Simulation summary

We ran DFT-r2SCAN on Sr2Mg2Ag3AuZn2 (C2) and found that its electronic density of states near the Fermi level (within about 0.4 eV) is 0.458 states/eV per atom.
We ran DFT-r2SCAN on a neutral O interstitial in VPt12Au3 (P4/mmm) (32-atom cell) and found that its maximum atomic displacement in the host lattice is 0.380 Å.
When a neutral Se-on-S antisite defect (site 1 of 4) in Sn₅S₈Se₂ (#164) (45 atoms/cell) is calculated with rVV10, the computed widest band gap in the vicinity of the Fermi level is 0.651 eV and the computed energy separation between the highest filled and lowest empty states is 0.651 eV. As measured, undoped SnS1.6Se0.4 (alloy, P-3m1) has a band gap of 1.9 eV (300 K, piezoreflectance).
We ran HSE06+BSE on an atomically thin sheet of ZrSeHI (#160) (1 layer thick) and found that its exciton binding energy (lowest direct state) is 0.749 eV and its first bright exciton energy EX is 1.893 eV.
When HfTiSb (#129) is calculated with TM, the electronic density of states near the Fermi level (within about 0.4 eV) is 0.647 states/eV per atom.
When CaPt₂AlSi (#129) is calculated with DFT-r2SCAN, the electronic density of states near the Fermi level (within about 0.4 eV) is 0.513 states/eV per atom.
When a Sc dopant on a Ti site (site 2 of 3) in MgTi₅Ni₆ (#12) (substituted fraction x = 1/10) is calculated with DFT-r2SCAN, the lattice parameter a is 7.380 Å, the lattice parameter b is 12.79 Å, the cell parameter along the c axis is 4.247 Å, the average distance from the dopant site to its 8 nearest neighbors is 2.691 Å and the relative variation of the volume per atom is 1.268 %.
When the (010) face of SrCa₂In₂Ge (#63) (17.5 Å thick film) is calculated with HISS, the computed Eg is 0.00 eV.
When a neutral Sb-on-In antisite defect (next to 2 P and 2 Sb) in In₅AlP₄Sb₂ (#25) (24-atom cell, μi = μi(pure element)) is calculated with DFT-PBEsol, the formation energy is 1.44 eV.
When ScMnFe₄ (#216) is calculated with DFT-PBEsol, the electronic density of states near the Fermi level (within about 0.4 eV) is 1.051 states/eV per atom, the spin polarization near the Fermi level is 29.89 % and the highest spin magnetic moment among all atomic sites is 3.222 μB.
We ran DFT-r2SCAN on a Ge dopant on a Sb site (site 4 of 4) in Ga₅Al₂Sb₇ (#119) (substituted fraction x = 1/14) and found that its substitution energy is 0.81 eV.
We ran PET-MAD-S 1.6 (machine-learned potential) on a Ga dopant on a Si site (next to 5 Ir and 4 Ta) in TaIrSi (#11) (substituted fraction x = 1/12) and found that its substitution energy is 1.11 eV.
We ran DFT-r2SCAN on a neutral Sc-on-Tl antisite defect (site 2 of 2) in ScTl₂InBr₆ (#146) (30 atoms/cell) and found that its average outward displacement of the defect's nearest neighbors is -0.503 Å and its maximum atomic displacement in the host lattice is 0.937 Å.
When an Au dopant on a Co site in SrCo₂Al₉ (#191) (substituted fraction x = 1/4) is calculated with DFT-r2SCAN, the lattice parameter a is 7.930 Å, the cell parameter along the c axis is 3.965 Å, the average distance from the dopant site to its 9 nearest neighbors is 2.597 Å and the relative variation of the volume per atom is 3.773 %.
We ran r2SCAN+D3(BJ) on a neutral S vacancy in V2CS (R-3m) (28-atom cell, from the pure elements) and found that its formation energy is 2.57 eV.
When the (11-20) surface of In5N3As2 (R-3m) (3.5 Å film) is calculated with PET-OMat-S (machine-learned potential), the surface energy is 0.22 J/m^2.
We ran r2SCAN+rVV10 on MnAl (#221) and found that its electronic density of states near the Fermi level (within about 0.4 eV) is 0.513 states/eV per atom, its spin polarization near the Fermi level is -36.19 % and its highest spin magnetic moment among all atomic sites is 3.310 μB. Experimentally, MnAl (τ, P4/mmm) has an ordered moment of 1.94 μB (for Mn).
We ran r2SCAN+rVV10 on an In dopant on a Ge site in ThFe₂Ge₂ (#139) (substituted fraction x = 1/10) and found that its electronic density of states near the Fermi level (within about 0.4 eV) is 0.718 states/eV per atom.
When the (010) face of Ga₃PAs₂ (#36) (10.2 Å thick film) is calculated with HSE12, the computed direct gap Eg,dir is 2.121 eV.
When the (110) face of Mg₃ZnAl (#12) (8.4 Å thick film) is calculated with DFT-HSE06 (remark: doubtful: it includes the strain energy of another functional's geometry), the surface energy is 0.73 J/m^2.
When an Au dopant on a Pt site in SrPtGa₃ (#107) (substituted fraction x = 1/5) is calculated with DFT-PBEsol, the electronic density of states near the Fermi level (within about 0.4 eV) is 0.415 states/eV per atom.
We ran r2SCAN+D3(BJ) on GaS2 (P-1) and found that its computed Eg is 1.41 eV.
When a Zr dopant on a Ta site in HfTaC₂ (#166) (substituted fraction x = 1/7) is calculated with DFT-r2SCAN, the electronic density of states near the Fermi level (within about 0.4 eV) is 0.247 states/eV per atom.
We ran DFT-r2SCAN on the (101) surface of Tl2WBr6 (I4/m) (5.9 Å film) and found that its average nearest-neighbour interatomic distance is 2.691 Å, its extent of the slab's atomic coordinates along the surface normal is 2.967 Å and its shortest interatomic distance is 2.518 Å.
We ran HISS on a (100)-oriented film of Mg₂LaSnGe (approximately 9 Å thick, with In on the outermost Mg sites) and found that its computed Eg is 0.00 eV.
We ran DFT-PBEsol on an Al dopant on a Ta site in LiNbO3-type LiTaO₃ (substituted fraction x = 1/8) and found that its cell spin magnetic moment is 2 μB and its highest spin magnetic moment among all atomic sites is 0.435 μB.
We ran HISS on a neutral Al-on-Ag antisite defect (site 4 of 4) in Ag₂Al (#8) (36 atoms/cell) and found that its electronic density of states near the Fermi level (within about 0.4 eV) is 0.227 states/eV per atom.
When I substituting for Te (site 1 of 4) in Cd3STe2 (P1) (1 in 8) is calculated with DFT (LDA) (remark: doubtful: it includes the strain energy of another functional's geometry), the substitution energy is 0.11 eV.
We ran DFT-r2SCAN on YCuIn₅ (#123) and found that its lattice parameter a is 4.676 Å and its cell parameter along the c axis is 7.410 Å.
We ran DFT-r2SCAN on a Sn dopant on a Cd site in chalcopyrite CdGeAs₂ (substituted fraction x = 1/8) (remark: doubtful) and found that its substitution energy is 1.45 eV.
When a neutral missing Na atom (site 2 of 2) in Na₂TlInS₄ (#10) (32 atoms/cell) is calculated with CAM-B3LYP, the cell spin magnetic moment is 1 μB and the highest spin magnetic moment among all atomic sites is 0.112 μB.
We ran DFT-r2SCAN on the (10-10) surface of IrCu3 (P63/mmc) (9.0 Å film) and found that its average nearest-neighbour interatomic distance is 2.521 Å, its extent of the slab's atomic coordinates along the surface normal is 7.373 Å and its shortest interatomic distance is 2.501 Å.